First-principles data

Crystal; Symmetry; System; Method; Remark; Result; observed
MnVP2; Pmn21; -; MACE-MPA-0 (machine-learned potential); -; "shear modulus (VRH average) 85.83 GPa; VRH-averaged elastic modulus E 203.3 GPa; Poisson's ratio (Voigt–Reuss–Hill average) 0.184; polycrystalline longitudinal elastic wave velocity vl 6.348 km/s; vt (polycrystal) 3.950 km/s; Debye temperature ΘD from the average sound velocity 556.0 K"; -
KCu3S2; C2/m; -; PET-OMAD-S (machine-learned potential); -; volume 17.2 Å3/atom; volume = 18.23 Å³/atom (diffraction)
Ba2SrZrTi2O9; #164; -; PBEsol; -; average electron effective mass 0.59 m₀; -
Pt4Se7Te; -; sheet; PBE; doubtful; ionization energy 4.89 eV; -
Pb4Te3S; #221; -; PBE; -; frequency of the highest optical mode at Γ in the computed cell 82.46 cm-1; -
CoCu intermetallic; #187; -; PBEsol; doubtful: it includes the strain energy of another functional's geometry; ΔHf 0.18 eV per atom; -
Si2CGe; #31; -; MACE-MPA-0 (machine-learned potential); -; B0 124 GPa; -
InGaSe2; P63mc; sheet, 2 layers; r²SCAN+D3(BJ); doubtful; CBM depth below vacuum 4.64 eV; -